r2SCAN predicts that Rb2LiBiF6 (Fm-3m) has a net spin moment of 0.00 Bohr magnetons per atom.

r2SCAN predicts that TiSi2-type Al2Ru has a ρ of 6.24 g/cc and a cohesive energy Ec of 5.26 eV per atom. Experiment gives Al2Ru (Fddd) a density of 6.206 g/cm³ (X-ray).

r2SCANh gives ilmenite-type NaNbO3 (R-3) a V/N of 12.7 Å³ per atom. In experiments on it, the volume is 12.83 Å³/atom (diffraction).

r2SCAN gives PtSmH5 (No. 26) (remark: 4f moments left out) a net spin moment of 0.00 Bohr magnetons per atom.

r2SCAN gives HgMgCs2F6 (No. 225) an electronic contribution to the dielectric constant from r2SCAN of 2.58.

HSE06 gives Na3KO2 (No. 122) a V/N of 16.1 Å³ per atom.

r2SCAN gives MnCsSbAs (No. 139) a V/N of 32.3 Å³ per atom.

r2SCAN+rVV10 predicts that K5As2O4(N3)3 (P1) has a V/N of 17.3 Å³ per atom.

PBE predicts that TlTaSe3 (P63mc) has a ratio of the DOS at EF to the average DOS on the emptier side of 0.31 and an average density of states on the emptier side of 0.49 per eV per atom.

diffusion Monte Carlo on cohesion (with LDA's fixed nodes) gives trirutile-type Al2TeO6 an E_coh (DMC) of 5.20 eV per atom.

r2SCAN gives In2NbSc (No. 123) a G of 54 GPa and an elastic modulus (E) of 138 GPa.

r2SCAN gives TlCd4K (No. 63) (no spin) a ρ of 6.66 g/cc, a cohesive energy Ec of 1.28 eV per atom and a density of states at the Fermi energy of 0.41 per eV per atom.